First-principles data

Within DFT-LDA, TaWS<sub>8</sub> (space group P422) is found to have a formation energy of -0.62 eV per atom.
Within optB88-vdW, Mo3ReS8 (space group P-6m2, hexagonal) is found to have a formation energy of -1.06 eV per atom.
Mn<sub>2</sub>NiCu (space group R3m) was studied in DFT-LDA (remark: doubtful: it includes the strain energy of another functional's geometry), where its formation energy equals 0.05 eV per atom.
TaZrSe<sub>2</sub> (space group P-6m2) was studied in GGA-PBE, where its formation energy equals -0.51 eV per atom.
Within r²SCAN, ScAlP<sub>2</sub> (space group P3m1) is found to have a formation energy of -0.90 eV per atom.
Within GGA-PBE, Sr<sub>2</sub>TiSnO<sub>6</sub> (space group P4/mmm) (remark: doubtful: it includes the strain energy of another functional's geometry) is found to have a formation energy of -2.63 eV per atom.
half-Heusler LiAlGe was studied in GGA-PBEsol, where its formation energy equals -0.29 eV per atom.
Within SCAN, Zr<sub>3</sub>GeO<sub>8</sub> (space group P2/m) (remark: doubtful: it includes the strain energy of another functional's geometry) is found to have a formation energy of -3.25 eV per atom.
AlLuO3 (space group P3m1) was studied in GGA-PBE (remark: doubtful: it includes the strain energy of another functional's geometry), where its formation energy equals -2.99 eV per atom.
Within GGA-PBE, TiTa<sub>2</sub>Ni<sub>3</sub> (space group P-3) is found to have a formation energy of -0.23 eV per atom.
Cu4SSe (space group Amm2) was studied in DFT-LDA (remark: doubtful: it includes the strain energy of another functional's geometry), where its formation energy equals -0.02 eV per atom.
Within GGA-PBEsol, MoNiSi (space group F-43m) is found to have a formation energy of -0.01 eV per atom.
Within GGA-PBEsol, NbCrCSi (space group Pmm2) is found to have a formation energy of -0.09 eV per atom.
Within GGA-PBE, hafnium titanate (space group I4<sub>1</sub>/amd) is found to have a formation energy of -3.07 eV per atom. Experiment gives HfTiO4 (orthorhombic alpha-PbO2 type, disordered, Pbcn) a formation enthalpy of -2034 kJ/mol (powder, 298 K, oxide-melt solution calorimetry with tabulated oxide enthalpies).
BaSr<sub>2</sub>TiCrO<sub>8</sub> (space group R3m) was studied in GGA-PBE (remark: doubtful: it includes the strain energy of another functional's geometry), where its formation energy equals -2.68 eV per atom.
Within WC, AgCu<sub>2</sub> (space group P-3m1) (remark: doubtful: it includes the strain energy of another functional's geometry) is found to have a formation energy of 0.11 eV per atom.